DFT results

| Compound | Symmetry | Case | observed | Method | Remark | Result |
|---|---|---|---|---|---|---|
| orthorhombic PbSi4C | #44 | uniaxially strained by -3.6% along [010], zero transverse strain | - | PET-OMat-S (machine-learned potential) | without LO-TO splitting | top optical phonon 586 cm⁻¹ |
| orthorhombic BaCd2F6 | #71 | - | - | DFT (PBEsol) | - | mean electron mass 0.46 electron masses |
| rhombohedral RbScIn2I6 | #146 | - | - | HSE06 hybrid DFT | - | theoretical band gap 2.61 eV |
| monoclinic Nb2Se5 | #12 | - | - | DFT (PBEsol) | without LO-TO splitting | top optical phonon 306 cm⁻¹ |
| tetragonal W5Mo4 | #139 | external pressure of 2.5 GPa | - | MACE-MPA-0 (machine-learned potential) | without LO-TO splitting | top optical phonon 250 cm⁻¹ |
| paratellurite (tellurium dioxide) | - | - | formation enthalpy = -77.58 kcal/mol, or -1.121 eV/atom (291 K) | MS-B86bl | - | energy of formation -0.90 eV per atom |
| trigonal SnGe2 | #164 | ε_biax = -0.5% in the (0001) plane | - | HSE06 hybrid DFT | - | density of states within about 0.2 eV of the Fermi level 0.025 states/eV per atom; energy relative to the unstrained cell 0.563 meV/atom; mean in-plane stress, positive in tension -0.699 GPa |
| tetragonal Na2HgSe2 | #139 | ε_biax = +1.6% in the (001) plane | - | DFT (PBEsol) | - | static permittivity 8.1 |
| rhombohedral cadmium cyanamide (CdCN2) | #166 | ε_biax = +1.6% in the (11-20) plane | unstrained CdCN2 (R-3m): volume = 13.10 Å³/atom (diffraction) | DFT (PBEsol) | - | volume 13.2 Å³ per atom |
| trigonal BaMnWO6 | #149 | - | - | WC | - | hole mass (harmonic mean over directions) 1.709 m_e; largest spin moment on one atom 2.639 μB |
| cubic aluminum orthovanadate (AlVO4) | #216 | ε_biax = -1% in the (001) plane | - | BLYP+U | without LO-TO splitting | top optical phonon 1006 cm⁻¹ |
| hexagonal ZrNi2Sn | #194 | at the lattice parameters of ZrNi2Al | - | HSE06 hybrid DFT | - | density of states within about 0.2 eV of the Fermi level 0.544 states/eV per atom |
| cubic ordered Mg0.25Cd0.75S | #215 | ε_biax = -2.4% in the (001) plane | - | MS2 | - | theoretical band gap 2.00 eV |
| tetragonal Sr2HfSe4 | #139 | - | - | OFR2 | - | energy of formation -1.74 eV per atom |
| rhombohedral Sc2B2AlN5 | #160 | - | - | MACE-MPA-0 (machine-learned potential) | - | lowest optical phonon at the zone centre (negative if imaginary) -295.8 cm⁻¹ |
| cubic MgY2O4 | #227 | - | - | DD-RSH-CAM+SOC | - | theoretical smallest direct gap 7.167 eV |